## ScAlN2 (P4/mmm), +2% biaxial strain in the (110) plane
r2SCANh results
calculated Eg^dir: 1.849 eV

## Sc2TaVO8 (I-4), +1.5% biaxial strain in the (001) plane
PBE0+D3(BJ)-ATM results
calculated Eg^dir: 4.804 eV

## cubic CsO4Cl (F-43m), +1.2% biaxial strain in the (111) plane
rSCAN results
calculated Eg^dir: 6.038 eV

## cubic AlN (F-43m)
optB86b-vdW results
calculated Eg^dir: 4.144 eV
observed: AlN (F-43m): smallest direct gap = 5.93 eV (film, spectroscopic ellipsometry)

## GeSi3O8 (P-4), +1.6% biaxial strain in the (001) plane
GGA-PBEsol results
calculated Eg^dir: 5.114 eV

## InAlO3 (C2/m)
DFT-LDA results
calculated Eg^dir: 2.073 eV

## Pb3In2O5F2 (I4/mmm)
rVV10 results
calculated Eg^dir: 2.112 eV

## MgZnO2 (P3m1), +3% uniaxial strain along [11-20]
PBE0 results
calculated Eg^dir: 4.146 eV
observed: MgZnO2 (alloy, P63mc): band gap = 4.5 eV (film)

## TiGe2O6 (C2), on the lattice of TiSi2O6
HSE results
calculated Eg^dir: 6.160 eV

## BaSrTi2O6 (P4/mmm)
GW (G0W0 from PBE) results
calculated Eg^dir: 3.454 eV
observed: BaSrTi2O6 (alloy, Pm-3m): smallest direct gap = 3.96 eV (film, optical transmittance)

## InAl3P4 (P3m1), +3% biaxial strain in the (11-20) plane, other dimensions held
PBEsol0 results
calculated Eg^dir: 2.778 eV

## InGaScAlO6 (Cm), at 7.5 GPa
WC results
calculated Eg^dir: 2.973 eV

## Ge3Hf3N8 (R3)
GGA-PBEsol results
calculated Eg^dir: 1.339 eV

## Bi6Te5Se (P3m1), -1% uniaxial strain along [1-100]
PW91 results
remark: doubtful: the gap is so narrow that the bands may be crossed or inverted
calculated Eg^dir: 0.163 eV

## InGa5P3As3 (P3m1), at 4.5 GPa
HSE06@PBE results
calculated Eg^dir: 1.630 eV

## Zr2GeSiO8 (P-4m2), +3% biaxial strain in the (100) plane
PBE0@PBE results
calculated Eg^dir: 6.950 eV

## WTeO6 (P4/mmm)
DFT-LDA results
calculated Eg^dir: 1.054 eV

## HfTiO4 (P-3m1)
GGA-PBEsol results
remark: doubtful
calculated Eg^dir: 3.525 eV

## GeSiO4 (P-421m), at 2.5 GPa
GGA-PBEsol results
calculated Eg^dir: 2.945 eV

## LiHP2O6 (R32)
HSE06@PBE results
calculated Eg^dir: 5.185 eV

## paraelectric LiNbO3, +1% biaxial strain in the (11-20) plane
PBE0@PBE results
calculated Eg^dir: 5.146 eV
observed: unstrained LiNbO3 (R3c): smallest direct gap = 3.8 eV (single crystal, optical absorption)

## rhombohedral BaTiO3
RPBE results
calculated Eg^dir: 3.397 eV
observed: BaTiO3 (P4mm): smallest direct gap = 3.05 eV (298 K, optical absorption)

## Y2S3, free-standing 2D crystal
GGA-PBE results
calculated Eg^dir: 2.913 eV

## TiSiC2 (P63mc)
vdW-DF-cx results
calculated Eg^dir: 1.208 eV